Computed values

crystal & symmetry & system & functional & result & experiment \\
\hline
NiAs-type IrSn & P6$_3$/mmc, No. 194 & under biaxial strain of +1.6% in the (0001) plane & GGA-PBEsol & lattice parameter a 4.044 angstrom; cell length c 5.520 angstrom; mass density 13.21 g/cm^3; avg. NN distance r$_{NN}$ 2.712 angstrom; minimum first-shell coordination distance d$_{min}$ of Ir 2.712 angstrom; d$_{max}$ from Ir to its first coordination shell 2.760 angstrom & unstrained IrSn (NiAs type, P63/mmc): a = 3.988, c = 5.567 Å \\
breithauptite (NiSb) & P6$_3$/mmc, No. 194 & at a pressure of 20 GPa & GGA-PBEsol & lattice parameter a 3.769 angstrom; cell length c 4.871 angstrom; mass density 9.999 g/cm^3; avg. NN distance r$_{NN}$ 2.465 angstrom; minimum first-shell coordination distance d$_{min}$ of Sb 2.494 angstrom; d$_{max}$ from Sb to its first coordination shell 2.494 angstrom & NiSb (NiAs type, P63/mmc) at ambient pressure: a = 3.94, c = 5.14 Å; NiSb (breithauptite, P63/mmc) at ambient pressure: density = 8.639 g/cm³ (X-ray density) \\
tetragonal ordered Ga$_{0.25}$Al$_{0.75}$N & P$\bar{4}$m2, No. 115 & under uniaxial strain of +2% in the [001] direction & GGA-PBEsol & lattice parameter a 3.098 angstrom; cell length c 8.971 angstrom; mass density 3.986 g/cm^3; avg. NN distance r$_{NN}$ 1.905 angstrom; minimum first-shell coordination distance d$_{min}$ of Al 1.896 angstrom; d$_{max}$ from Al to its first coordination shell 1.904 angstrom & - \\
CsCl-type MgRh & Pm-3m & - & GGA-PBEsol & lattice parameter a 3.082 angstrom; mass density 7.216 g/cm^3; avg. NN distance r$_{NN}$ 2.669 angstrom; average distance between Rh and its 8 nearest neighbours 2.669 angstrom & a = 3.099 Å (diffraction) \\
rhombohedral TiTaVC$_2$ & R3m, No. 160 & - & GGA-PBEsol & lattice parameter a 3.031 angstrom; cell length c 21.38 angstrom; mass density 8.895 g/cm^3; avg. NN distance r$_{NN}$ 2.096 angstrom & - \\
rhombohedral MgGeN$_2$ & R3m, No. 160 & under biaxial strain of -1.2% in the (0001) plane & GGA-PBEsol & lattice parameter a 3.161 angstrom; cell length c 16.28 angstrom; mass density 4.419 g/cm^3; avg. NN distance r$_{NN}$ 1.867 angstrom; minimum first-shell coordination distance d$_{min}$ of Ge 1.755 angstrom; d$_{max}$ from Ge to its first coordination shell 1.978 angstrom & unstrained MgGeN2 (Pna21): density = 4.41 g/cm³ (X-ray density, X-ray powder diffraction) \\
trigonal YAlN$_2$ & P3m1, No. 156 & - & GGA-PBEsol & lattice parameter a 3.459 angstrom; cell length c 5.436 angstrom; mass density 4.241 g/cm^3; avg. NN distance r$_{NN}$ 1.977 angstrom; minimum first-shell coordination distance d$_{min}$ of N 1.857 angstrom; d$_{max}$ from N to its first coordination shell 2.055 angstrom & - \\
rocksalt SrSe & Fm$\bar{3}$m, No. 225 & at a pressure of 4 GPa & GGA-PBEsol & lattice parameter a 6.038 angstrom; mass density 5.026 g/cm^3; avg. NN distance r$_{NN}$ 3.019 angstrom; minimum first-shell coordination distance d$_{min}$ of Se 3.019 angstrom; d$_{max}$ from Se to its first coordination shell 3.019 angstrom; relative volume change -7.178 % & SrSe (Fm-3m) at ambient pressure: density = 4.54 g/cm³; SrSe (NaCl type, Fm-3m) at ambient pressure: a = 6.232 Å \\
cubic BaSnO$_3$ & - & at a pressure of 5 GPa & GGA-PBEsol & lattice parameter a 4.086 angstrom; mass density 7.399 g/cm^3; avg. NN distance r$_{NN}$ 2.212 angstrom; minimum first-shell coordination distance d$_{min}$ of O 2.043 angstrom; d$_{max}$ from O to its first coordination shell 2.043 angstrom; relative volume change -2.985 % & BaSnO3 (cubic, Pm-3m) at ambient pressure: a = 4.117 Å, density = 7.24 g/cm³ (298 K) \\
Nb & Im-3m & - & GGA-PBEsol & lattice parameter a 3.269 angstrom; mass density 8.832 g/cm^3; avg. NN distance r$_{NN}$ 2.831 angstrom; average distance between Nb and its 8 nearest neighbours 2.831 angstrom & a = 3.299 Å (298 K), density = 8.58 g/cm³ (298 K, from structural data) \\
c-BN & - & - & rev-vdW-DF2 & lattice parameter a 3.620 angstrom; mass density 3.474 g/cm^3; avg. NN distance r$_{NN}$ 1.568 angstrom; shortest B nearest-neighbor distance 1.568 angstrom & a = 3.615 Å (zincblende, 298 K), density = 3.48 g/cm³ (cubic, zincblende, theoretical density) \\
cubic NaLi$_2$Sb & Fm$\bar{3}$m, No. 225 & at a pressure of 5 GPa & GGA-PBEsol & lattice parameter a 6.499 angstrom; mass density 3.838 g/cm^3; avg. NN distance r$_{NN}$ 2.814 angstrom; minimum first-shell coordination distance d$_{min}$ of Sb 2.814 angstrom; d$_{max}$ from Sb to its first coordination shell 2.814 angstrom; relative volume change -11.79 % & - \\
zinc-blende AlAs & F-43m & +1% biaxial strain in the (111) plane & GGA-PBEsol & lattice parameter a 5.709 angstrom; mass density 3.638 g/cm^3; avg. NN distance r$_{NN}$ 2.462 angstrom; minimum first-shell coordination distance d$_{min}$ of As 2.462 angstrom; d$_{max}$ from As to its first coordination shell 2.476 angstrom; relative change in the (111) interplanar spacing -0.532 % & unstrained AlAs (zincblende, F-43m): a = 5.661 Å (298 K), density = 3.76 g/cm³ \\
rhombohedral ordered Hg$_{0.5}$Zn$_{0.5}$Se$_{0.5}$Te$_{0.5}$ & R3m, No. 160 & - & GGA-PBEsol & lattice parameter a 4.291 angstrom; cell length c 21.34 angstrom; mass density 6.920 g/cm^3; avg. NN distance r$_{NN}$ 2.593 angstrom & - \\
hexagonal LiNbO$_2$ & P6$_3$/mmc, No. 194 & at a pressure of 16 GPa & GGA-PBEsol & lattice parameter a 2.834 angstrom; cell length c 9.945 angstrom; mass density 6.331 g/cm^3; avg. NN distance r$_{NN}$ 2.035 angstrom; minimum first-shell coordination distance d$_{min}$ of O 2.014 angstrom; d$_{max}$ from O to its first coordination shell 2.097 angstrom & LiNbO2 (hexagonal, P63/mmc) at ambient pressure: a = 2.906, c = 10.447 Å (X-ray powder diffraction) \\
hexagonal TaNb$_2$N$_3$ & P$\bar{6}$m2, No. 187 & - & GGA-PBEsol & lattice parameter a 2.931 angstrom; cell length c 8.588 angstrom; mass density 10.62 g/cm^3; avg. NN distance r$_{NN}$ 2.213 angstrom & - \\
B3 BeSe & - & at a pressure of 8 GPa & GGA-PBEsol & lattice parameter a 4.986 angstrom; mass density 4.714 g/cm^3; avg. NN distance r$_{NN}$ 2.159 angstrom; minimum first-shell coordination distance d$_{min}$ of Se 2.159 angstrom; d$_{max}$ from Se to its first coordination shell 2.159 angstrom; relative volume change -8.132 % & BeSe (sphalerite, F-43m) at ambient pressure: density = 4.315 g/cm³; BeSe (zincblende, F-43m) at ambient pressure: a = 5.11 Å \\
cubic Na & Im$\bar{3}$m, No. 229 & - & GGA-PBEsol & lattice parameter a 4.174 angstrom; mass density 1.050 g/cm^3; avg. NN distance r$_{NN}$ 3.615 angstrom & a = 4.291 Å (bcc, 293 K), density = 0.968 g/cm³ (bcc, 293 K) \\
hexagonal TaWC$_2$ & P$\bar{6}$m2, No. 187 & - & GGA-PBEsol & lattice parameter a 2.954 angstrom; cell length c 11.39 angstrom; mass density 14.99 g/cm^3; avg. NN distance r$_{NN}$ 2.200 angstrom & - \\
orthorhombic Li$_2$PdO$_2$ & Immm, No. 71 & under uniaxial strain of -0.75% in the [010] direction & GGA-PBEsol & lattice parameter a 2.999 angstrom; lattice constant b 3.737 angstrom; cell length c 9.124 angstrom; mass density 4.947 g/cm^3; avg. NN distance r$_{NN}$ 1.940 angstrom; minimum first-shell coordination distance d$_{min}$ of O 1.916 angstrom & Li2PdO2 (Immm): a = 2.975, b = 3.74, c = 9.354 Å (diffraction, on the paper's own axes); unstrained Li2PdO2 (Li2CuO2 type, Immm): density = 4.85 g/cm³ (single crystal, X-ray density, single-crystal X-ray diffraction) \\
orthorhombic AgCuAl$_2$ & Pmm2, No. 25 & - & GGA-PBEsol & lattice parameter a 2.864 angstrom; lattice constant b 4.186 angstrom; cell length c 4.920 angstrom; mass density 6.344 g/cm^3; avg. NN distance r$_{NN}$ 2.644 angstrom & - \\
rocksalt MgS & Fm$\bar{3}$m, No. 225 & - & GGA-PBEsol & lattice parameter a 5.178 angstrom; mass density 2.696 g/cm^3; avg. NN distance r$_{NN}$ 2.589 angstrom; average distance between S and its 6 nearest neighbours 2.589 angstrom & a = 5.2 Å (cubic, 298 K), density = 2.68 g/cm³ (pycnometry) \\
HfZr3Al2C2 & P3m1 & - & GGA-PBEsol & lattice parameter a 3.278 angstrom; cell length c 14.46 angstrom; mass density 6.542 g/cm^3; avg. NN distance r$_{NN}$ 2.454 angstrom & - \\
hexagonal LaRh$_3$B$_2$ & P6/mmm, No. 191 & - & GGA-PBEsol & lattice parameter a 5.443 angstrom; cell length c 3.124 angstrom; mass density 9.722 g/cm^3; avg. NN distance r$_{NN}$ 2.367 angstrom & a = 5.486, c = 3.136 Å (hexagonal kagome-layered structure, powder X-ray diffraction refinement) \\
sellaite (MgF$_2$) & - & - & GGA-PBEsol & lattice parameter a 4.626 angstrom; cell length c 3.055 angstrom; mass density 3.165 g/cm^3; avg. NN distance r$_{NN}$ 1.984 angstrom; average distance between Mg and its 6 nearest neighbours 1.993 angstrom & a = 4.621 Å (tetragonal), density = 3.15 g/cm³ (sellaite, specific gravity) \\
tetragonal ordered Ge$_{0.125}$Si$_{0.875}$ & I$\bar{4}$2m, No. 121 & - & r²SCAN & lattice parameter a 5.465 angstrom; cell length c 10.93 angstrom; mass density 2.739 g/cm^3; avg. NN distance r$_{NN}$ 2.359 angstrom & - \\
trigonal In$_2$AlN$_3$ & P$\bar{3}$m1, No. 164 & under uniaxial strain of +2.4% in the [0001] direction & GGA-PBEsol & lattice parameter a 3.134 angstrom; cell length c 7.986 angstrom; mass density 7.299 g/cm^3; avg. NN distance r$_{NN}$ 2.211 angstrom; minimum first-shell coordination distance d$_{min}$ of N 2.128 angstrom; d$_{max}$ from N to its first coordination shell 2.327 angstrom & - \\
tetragonal NbAs & I4$_1$md, No. 109 & at a pressure of 10 GPa & GGA-PBEsol & lattice parameter a 3.392 angstrom; cell length c 11.33 angstrom; mass density 8.547 g/cm^3; avg. NN distance r$_{NN}$ 2.562 angstrom; minimum first-shell coordination distance d$_{min}$ of As 2.562 angstrom; d$_{max}$ from As to its first coordination shell 2.567 angstrom & NbAs (NbAs type, I41md) at ambient pressure: a = 3.452, c = 11.68 Å; NbAs (tetragonal, I41md) at ambient pressure: density = 7.93 g/cm³ \\
anatase TiO2 & I41/amd & - & r²SCAN & lattice parameter a 3.786 angstrom; cell length c 9.590 angstrom; mass density 3.858 g/cm^3; avg. NN distance r$_{NN}$ 1.937 angstrom & a = 3.785, c = 9.513 Å (anatase, powder, diffraction database), density = 3.79 g/cm³ (anatase, single crystal) \\
rhombohedral AlF$_3$ & - & - & GGA-PBEsol & lattice parameter a 4.946 angstrom; cell length c 12.51 angstrom; mass density 3.157 g/cm^3; avg. NN distance r$_{NN}$ 1.808 angstrom; minimum first-shell coordination distance d$_{min}$ of Al 1.808 angstrom; d$_{max}$ from Al to its first coordination shell 1.808 angstrom & a = 4.925, c = 12.448 Å (diffraction), density = 3.1 g/cm³ (trigonal) \\
monoclinic SrMg$_2$Sb$_2$ & C2/m, No. 12 & - & GGA-PBEsol & lattice parameter a 8.137 angstrom; lattice constant b 4.706 angstrom; cell length c 7.758 angstrom; mass density 4.245 g/cm^3; avg. NN distance r$_{NN}$ 2.961 angstrom; average distance between Sr and its 6 nearest neighbours 3.354 angstrom & SrMg2Sb2 (Al2CaSi2 type, P-3m1): density = 4.2 g/cm³ (X-ray density) \\
6H-SiC & P63mc & - & GGA-PBEsol & lattice parameter a 3.081 angstrom; cell length c 15.12 angstrom; mass density 3.216 g/cm^3; avg. NN distance r$_{NN}$ 1.886 angstrom; minimum first-shell coordination distance d$_{min}$ of Si 1.885 angstrom; d$_{max}$ from Si to its first coordination shell 1.895 angstrom & a = 3.081, c = 15.17 Å (6H, 298 K), density = 3.21 g/cm³ (6H) \\